Computed values

trigonal Cu6SeO5 in No. 156, at 1.5 GPa by revPBE+D3(BJ)+SOC -> average DOS within approximately ±0.4 eV of the Fermi level 0.689 states/eV per atom
cubic Sn3As4 in No. 227 by rev-vdW-DF2 (remark: doubtful) -> average DOS within approximately ±0.4 eV of the Fermi level 0.543 states/eV per atom
rhombohedral FeS (iron(II) sulfide) in No. 166, on the lattice of MnS by PBEsol -> average DOS within approximately ±0.4 eV of the Fermi level 1.312 states/eV per atom, largest on-site spin moment 3.159 μB [measured: unstrained FeS (P-62c): ordered moment = 3.21 μB (for Fe)]
hexagonal HfMo2N3 in No. 194 by PBE -> average DOS within approximately ±0.4 eV of the Fermi level 0.350 states/eV per atom, energy relative to the ordered P-6m2 structure -16.60 meV atom⁻¹
Ag2CoSn in Pm, spins ferromagnetic by PBEsol -> average DOS within approximately ±0.4 eV of the Fermi level 0.771 states/eV per atom, spin polarization around the Fermi energy -54.24 %, largest on-site spin moment 1.399 μB
Co2Ni5Al7 in P2/m by PBE -> average DOS within approximately ±0.4 eV of the Fermi level 0.501 states/eV per atom
rhombohedral In (indium) in No. 166 by MS2 (remark: doubtful) -> average DOS within approximately ±0.4 eV of the Fermi level 0.448 states/eV per atom
orthorhombic TaW2MoSe8 in No. 25 by r²SCAN+rVV10 (remark: doubtful) -> average DOS within approximately ±0.4 eV of the Fermi level 0.240 states/eV per atom
monoclinic Pd7Se2 in No. 14, -3.6% biaxial strain in the (010) plane, other dimensions held by PBEsol -> average DOS within approximately ±0.4 eV of the Fermi level 0.509 states/eV per atom, energy relative to the unstrained structure 48.67 meV atom⁻¹, average in-plane stress (tensile positive) -15.63 GPa
cubic Mo4AlS8 in No. 216, +0.75% biaxial strain in the (001) plane by LDA (remark: doubtful: the average over energy may be far from the value at the Fermi level itself, and can even change the other way) -> average DOS within approximately ±0.4 eV of the Fermi level 0.372 states/eV per atom
rubidium-intercalated graphite (RbC8), +2.4% uniaxial strain along [010], other dimensions held by r²SCAN (remark: doubtful) -> average DOS within approximately ±0.4 eV of the Fermi level 0.179 states/eV per atom, energy relative to the unstrained structure 13.41 meV atom⁻¹
monoclinic TiMoN2 in No. 9 by r²SCAN -> average DOS within approximately ±0.4 eV of the Fermi level 0.388 states/eV per atom
monoclinic WRu3O8 in No. 10, +1.5% biaxial strain in the (001) plane by r²SCAN+rVV10 (remark: doubtful: the average over energy may be far from the value at the Fermi level itself, and can even change the other way) -> average DOS within approximately ±0.4 eV of the Fermi level 0.532 states/eV per atom
monoclinic ordered Ta0.5Nb0.5N in No. 10 by PBE -> average DOS within approximately ±0.4 eV of the Fermi level 0.420 states/eV per atom
yavapaiite-type BaMoP2O8, +2% uniaxial strain along [001] by PBEsol (remark: doubtful) -> average DOS within approximately ±0.4 eV of the Fermi level 0.247 states/eV per atom, spin polarization around the Fermi energy 99.38 %
tetragonal TiTaWCo9 in No. 99 by MS2 -> average DOS within approximately ±0.4 eV of the Fermi level 0.617 states/eV per atom
trigonal TaSiC2 in No. 156 by LAK -> average DOS within approximately ±0.4 eV of the Fermi level 0.177 states/eV per atom
Mo3AlC2 in P63/mmc, +2.4% biaxial strain in the (0001) plane by LDA (VWN) -> average DOS within approximately ±0.4 eV of the Fermi level 0.733 states/eV per atom
orthorhombic CoTe (cobalt(II) telluride) in No. 63 by PBEsol -> average DOS within approximately ±0.4 eV of the Fermi level 0.843 states/eV per atom
Chevrel phase Mo6InS8, -2.25% biaxial strain in the (0001) plane, other dimensions held by RPBE (remark: doubtful) -> average DOS within approximately ±0.4 eV of the Fermi level 0.470 states/eV per atom
orthorhombic FePtPd6 in No. 63 by PBE -> average DOS within approximately ±0.4 eV of the Fermi level 1.189 states/eV per atom, spin polarization around the Fermi energy -28.69 %, largest on-site spin moment 3.389 μB
tetragonal TlTe (thallium monotelluride) in No. 140, -1% biaxial strain in the (100) plane by r²SCAN (remark: doubtful) -> average DOS within approximately ±0.4 eV of the Fermi level 0.209 states/eV per atom
Nb3MoS8 in Pmm2, +2% uniaxial strain along [001], other dimensions held by GFN1-xTB (tight binding) (remark: doubtful: it relaxed to a cell whose proportions differ from the given one's by over 8%) -> average DOS within approximately ±0.4 eV of the Fermi level 0.725 states/eV per atom, energy relative to the unstrained structure 2.312 meV atom⁻¹, uniaxial tensile stress (negative in compression) 1.982 GPa
orthorhombic Nb2WMoS8 in No. 25, +2% uniaxial strain along [100] by PBE+D3(BJ) (remark: doubtful) -> average DOS within approximately ±0.4 eV of the Fermi level 0.440 states/eV per atom